Crystal, Space group, System, experiment, Theory, Remark, Result
Sn3GeO8, Pmmm, -, -, DFT-PBEsol, -, theoretical energy band gap 0.80 eV
wurtzite InN, -, -, band gap 0.7 eV (approximate), DFT-HSE06, -, theoretical energy band gap 0.59 eV
B2 RuGa, Pm-3m, -, volume 13.64 Å³/atom (diffraction), SCAN, -, volume per atom 13.3 Å3/atom
rhombohedral NaInO2, "R-3m, no. 166", at 5 GPa, "NaInO2 (R-3m): optical gap 3.85 eV (from a Tauc plot, at an unstated temperature, by diffuse reflectance, on a powder)", HSE06@PBE, -, theoretical Eg (direct) 3.634 eV
PdAg4Cd2In, R-3m, at 6 GPa, -, PET-OMat-S (machine-learned potential), -, volume per atom 17.8 Å3/atom
ZrPtS4, P2/c, at 1 GPa, -, PBE+D3(BJ), -, distance from sulfur to the furthest atom in its first coordination sphere 2.579 Å; dilatation ΔV/V -2.658 %
NiPb3P4, I-42m, -, -, r2SCAN+rVV10, -, N(E) within ~0.2 eV of EF 0.218 states/eV per atom
monoclinic InS, "C2/m, no. 12", -, InS (Pnnm): volume 23.29 Å³/atom (diffraction), revPBE+D3(BJ), -, volume per atom 22.5 Å3/atom
GeSi2N4, Cc, -, -, DFT-PBEsol, -, unit-cell parameter a 6.560 Å; b lattice parameter 9.364 Å; lattice constant c 5.705 Å; density 4.276 g/cm³; mean nearest-neighbour distance 1.759 Å; interaxial angle β in the conventional cell 125.0 deg
monoclinic ordered Hf0.25Zr0.5Ti0.25O2, "Cm, no. 8", "ε_[100] = -1.2%, uniaxial", -, DFT-r2SCAN, -, unit-cell parameter a 10.95 Å; b lattice parameter 3.970 Å; lattice constant c 7.909 Å; density 5.515 g/cm³; mean nearest-neighbour distance 2.009 Å; minimum first-shell distance around Ti 1.932 Å
Au6AsPO8, P23, -, -, SevenNet-l3i5 (machine-learned potential), -, volume per atom 15.6 Å3/atom
orthorhombic MgZn2O3, "Imm2, no. 44", [001]–[100] shear strain: +3.6%, -, PET-OMAD-S (machine-learned potential), -, energy difference ΔE with respect to the unstrained lattice 2.955 meV atom⁻¹; shear stress 2.244 GPa
tetragonal ordered Ba0.5Sr0.5ZrO3, "P4/mmm, no. 123", -, -, MACE-MPA-0 (machine-learned potential), -, formation enthalpy -3.37 eV/atom
monoclinic InCu7O4, "P2/m, no. 10", -1.5% isotropic strain within the (100) plane, -, PBE+U, -, theoretical Eg (direct) 1.030 eV
hexagonal FeNiSn2, "P6/mmm, no. 191", -, -, PW91, doubtful: it includes the strain energy of another functional's geometry, formation enthalpy 0.00 eV/atom
Cu2InAlSe4, I-4, -3% uniaxial strain along [100], -, DFT-PBEsol, -, theoretical energy band gap 0.22 eV